Q: What does PET-OMat-S (machine-learned potential) give for PdPt2Ni9 (Cmmm)?
A: The shear modulus (VRH average) is 86.16 GPa and the E_Hill is 226.0 GPa.

Task: estimate the PET-OMAD-S (machine-learned potential) result for orthorhombic ZrHfSi₄ (F222, #22).
Answer: shear modulus (VRH average) 81.42 GPa, E_Hill 200.7 GPa, ν_VRH 0.233, speed of sound (longitudinal, polycrystalline) 5.948 km s⁻¹, polycrystalline transverse sound velocity 3.512 km s⁻¹ and elastic Debye temperature θD 459.6 K

Task: estimate the PBE result for tetragonal InScN₂ (P4/mmm, #123) (at 6 GPa).
Answer: shear modulus (VRH average) 123.1 GPa, E_Hill 307.5 GPa, C11 392.0 GPa, C12 95.38 GPa and C13 133.8 GPa

Q: What does MACE-MPA-0 (machine-learned potential) give for L12 PtNi3 (Pm-3m)?
A: The shear modulus (VRH average) is 92.86 GPa, the E_Hill is 243.2 GPa, the C11 is 292.2 GPa, the C12 is 172.9 GPa and the C44 is 124.9 GPa.

Q: What does PBEsol give for trigonal MgCd₂Se₃ (P3m1, #156)?
A: The shear modulus (VRH average) is 15.18 GPa, the E_Hill is 41.39 GPa, the C11 is 76.18 GPa, the C12 is 40.85 GPa and the C13 is 35.70 GPa.

Q: What does SevenNet-0 (machine-learned potential) give for orthorhombic Hf₇Sr (Pmm2, #25) (remark: doubtful: it relaxed to a cell whose proportions differ from the given one's by over 8%)?
A: The shear modulus (VRH average) is 16.85 GPa and the E_Hill is 47.27 GPa.

In the lab, CdSe (P63mc) shows a shear modulus of 15.29 GPa (polycrystal, 295 K, from pulse-echo speeds of sound), a Young's modulus of 50 GPa, a C11 of 74.1 GPa, a C12 of 45.2 GPa (hexagonal, single crystal, constant electric field) and a C13 of 39.3 GPa (single crystal, 298 K).
Q: What does PBE give for wurtzite CdSe (P63mc)?
A: The shear modulus (VRH average) is 14.59 GPa, the E_Hill is 39.51 GPa, the C11 is 65.83 GPa, the C12 is 37.88 GPa and the C13 is 31.16 GPa.

Measurements on AlN (P63mc) find a shear modulus of 137 GPa (ceramic, 298 K), a Young's modulus of 330 GPa (substrate ceramic), a C11 of 410 GPa, a C12 of 148.5 GPa (single crystal, ultrasonic pulse-echo) and a C13 of 100 GPa.
Q: What does PBE give for AlN?
A: The shear modulus (VRH average) is 122.7 GPa, the E_Hill is 302.6 GPa, the C11 is 370.9 GPa, the C12 is 121.2 GPa and the C13 is 92.29 GPa.

Task: estimate the MACE-MPA-0 (machine-learned potential) result for Cd2MoSiO6 (Fm-3m).
Answer: shear modulus (VRH average) 48.88 GPa, E_Hill 135.4 GPa, C11 265.5 GPa, C12 161.9 GPa, C44 47.01 GPa and ν_VRH 0.385

Task: estimate the MACE-MPA-0 (machine-learned potential) result for orthorhombic Nb₂ZrHfO₈ (C222, #21).
Answer: shear modulus (VRH average) 32.29 GPa, E_Hill 89.80 GPa, ν_VRH 0.390, speed of sound (longitudinal, polycrystalline) 5.556 km s⁻¹, polycrystalline transverse sound velocity 2.356 km s⁻¹ and elastic Debye temperature θD 330.0 K

Q: What does MACE-MPA-0 (machine-learned potential) give for trigonal AlInPSb (P3m1, #156)?
A: The shear modulus (VRH average) is 25.38 GPa, the E_Hill is 66.53 GPa, the C11 is 91.31 GPa, the C12 is 45.23 GPa, the C13 is 34.01 GPa and the C33 is 118.3 GPa.

Measurements on GaN (F-43m) find a C11 of 285 GPa (4.7 K, picosecond acoustics). Measurements on GaN (F-43m) find a Young's modulus of 293 GPa (film, Berkovich nanoindentation), a C12 of 149 GPa (film, 515 nm, 295 K, surface Brillouin scattering) and a C44 of 157.7 GPa (film, 515 nm, 295 K, surface Brillouin scattering). Measurements on GaN (hexagonal, P63mc) find a shear modulus of 121 GPa (Voigt average of measured single-crystal stiffnesses).
Q: What does LAK give for beta-GaN?
A: The shear modulus (VRH average) is 89.02 GPa, the E_Hill is 227.6 GPa, the C11 is 230.0 GPa, the C12 is 141.9 GPa and the C44 is 142.0 GPa.

In experiments on Ga2MnO4 (Fd-3m), the ordered moment is 3.6 μB (spinel, for Mn, Mn2+ on tetrahedral A sites, neutron diffraction).
Task: estimate the PBEsol result for spinel Ga₂MnO₄.
Answer: shear modulus (VRH average) 63.25 GPa, E_Hill 169.8 GPa, largest atomic spin magnetic moment 3.833 μ_B, ν_VRH 0.343 and speed of sound (longitudinal, polycrystalline) 6.786 km s⁻¹

Task: estimate the SevenNet-0 (machine-learned potential) result for tetragonal NbTiSr₂S₆ (P4/mmm, #123).
Answer: shear modulus (VRH average) 24.67 GPa, E_Hill 65.24 GPa, C11 121.3 GPa, C12 34.47 GPa, C13 31.64 GPa and C33 112.9 GPa

Task: estimate the MACE-MPA-0 (machine-learned potential) result for trigonal CoNiRu (P3m1, #156).
Answer: shear modulus (VRH average) 124.5 GPa, E_Hill 315.9 GPa, C11 435.1 GPa, C12 163.2 GPa, C13 117.4 GPa and C33 394.6 GPa

Q: What does SevenNet-0 (machine-learned potential) give for tetragonal Zr₂NTe (P4/mmm, #123)?
A: The shear modulus (VRH average) is 60.20 GPa, the E_Hill is 158.4 GPa, the C11 is 196.3 GPa, the C12 is 145.0 GPa, the C13 is 60.80 GPa and the C33 is 370.6 GPa.

Task: estimate the MACE-MPA-0 (machine-learned potential) result for tetragonal NiCo₃Fe₄ (P4/mmm, #123).
Answer: shear modulus (VRH average) 87.71 GPa, E_Hill 229.1 GPa, C11 351.8 GPa, C12 72.09 GPa, C13 167.1 GPa and C33 252.9 GPa

Q: What does MACE-MPA-0+D3(BJ) (machine-learned potential) give for Ga5P2As2Sb (R3m)?
A: The shear modulus (VRH average) is 34.70 GPa, the E_Hill is 89.74 GPa, the C11 is 120.7 GPa, the C12 is 46.07 GPa, the C13 is 44.31 GPa and the C33 is 140.9 GPa.

Q: What does MACE-MPA-0 (machine-learned potential) give for YScTa2O8 (P2)?
A: The shear modulus (VRH average) is 53.04 GPa, the E_Hill is 141.8 GPa, the ν_VRH is 0.337, the speed of sound (longitudinal, polycrystalline) is 5.606 km s⁻¹, the polycrystalline transverse sound velocity is 2.783 km s⁻¹ and the elastic Debye temperature θD is 399.5 K.

Task: estimate the PET-OMat-S (machine-learned potential) result for trigonal Mg₆Cd₂S₅Se₃ (P3m1, #156).
Answer: shear modulus (VRH average) 17.43 GPa, E_Hill 46.84 GPa, C11 74.64 GPa, C12 41.23 GPa, C13 34.16 GPa and C33 81.02 GPa

Task: estimate the rev-vdW-DF2 result for trigonal Zn₃H₄O₅ (P3̄m1, #164).
Answer: shear modulus (VRH average) 30.39 GPa, E_Hill 78.86 GPa, C11 156.0 GPa, C12 82.01 GPa and C13 21.89 GPa

Task: estimate the MACE-MPA-0 (machine-learned potential) result for trigonal In₃P₂As (P3m1, #156).
Answer: shear modulus (VRH average) 25.50 GPa, E_Hill 67.41 GPa, C11 104.1 GPa, C12 46.13 GPa, C13 39.05 GPa and C33 110.8 GPa

Q: What does PET-OMat-S (machine-learned potential) give for VSiC2 (P63mc)?
A: The shear modulus (VRH average) is 80.90 GPa, the E_Hill is 212.7 GPa, the C11 is 337.5 GPa, the C12 is 108.3 GPa, the C13 is 123.2 GPa and the C33 is 333.9 GPa.

Q: What does PBE+D3(BJ) give for rhombohedral Sb₂S₃ (R3̄m, #166)?
A: The shear modulus (VRH average) is 25.42 GPa, the E_Hill is 62.51 GPa, the C11 is 101.3 GPa, the C12 is 28.48 GPa and the C13 is 20.57 GPa.

Task: estimate the MACE-MPA-0 (machine-learned potential) result for rock-salt VH (remark: doubtful: the cell is unstable against strain in DFT).
Answer: shear modulus (VRH average) 34.12 GPa, E_Hill 96.58 GPa, C11 211.8 GPa, C12 178.6 GPa, C44 55.09 GPa and ν_VRH 0.415

Task: estimate the PET-OMat-S (machine-learned potential) result for tetragonal Co₄Fe₅V (P4/mmm, #123).
Answer: shear modulus (VRH average) 73.06 GPa, E_Hill 192.3 GPa, C11 226.6 GPa, C12 151.6 GPa, C13 144.5 GPa and C33 233.4 GPa

Task: estimate the PBEsol result for ilmenite-type MgGeO3 (R-3).
Answer: shear modulus (VRH average) 98.73 GPa, E_Hill 249.5 GPa, C11 354.4 GPa, C12 137.2 GPa and C13 82.56 GPa

Task: estimate the r2SCAN+rVV10 result for Mg3ZnO4 (Pm-3m).
Answer: shear modulus (VRH average) 121.3 GPa, E_Hill 296.1 GPa and relative total energy (R3̄m phase taken as zero) -2.96 meV per atom

Experimentally, HgS (cinnabar, P3121) has a longitudinal speed of sound of 2.4 km/s and a transverse speed of sound of 1.27 km/s.
Task: estimate the PET-OMat-S (machine-learned potential) result for NaCl-type HgS.
Answer: shear modulus (VRH average) 21.66 GPa, E_Hill 58.05 GPa, energy relative to the P63mc (form 1) phase 164.6 meV per atom, ν_VRH 0.340, speed of sound (longitudinal, polycrystalline) 3.170 km s⁻¹ and polycrystalline transverse sound velocity 1.560 km s⁻¹

Task: estimate the GFN1-xTB (tight binding) result for trigonal In₆P₂NAs₃ (P31m, #157).
Answer: shear modulus (VRH average) 17.94 GPa, E_Hill 48.85 GPa, C11 85.16 GPa, C12 46.93 GPa, C13 39.51 GPa and C33 107.8 GPa

Task: estimate the PET-OMat-S+D3(BJ) (machine-learned potential) result for tetragonal Sr₂BaPAs (P4mm, #99).
Answer: shear modulus (VRH average) 4.26 GPa, E_Hill 12.05 GPa, C11 40.06 GPa, C12 10.54 GPa, C13 19.63 GPa and C33 30.36 GPa

Experiment gives NbP (I41md) a C11 of 350 GPa (tetragonal non-centrosymmetric, single crystal, 77 K, ultrasound pulse-echo) and a C33 of 270 GPa (tetragonal non-centrosymmetric, single crystal, 77 K, ultrasound pulse-echo).
Q: What does LDA give for tetragonal NbP (I4₁md, #109)?
A: The shear modulus (VRH average) is 112.5 GPa, the E_Hill is 286.6 GPa, the C11 is 354.9 GPa, the C12 is 181.3 GPa, the C13 is 135.0 GPa and the C33 is 303.0 GPa.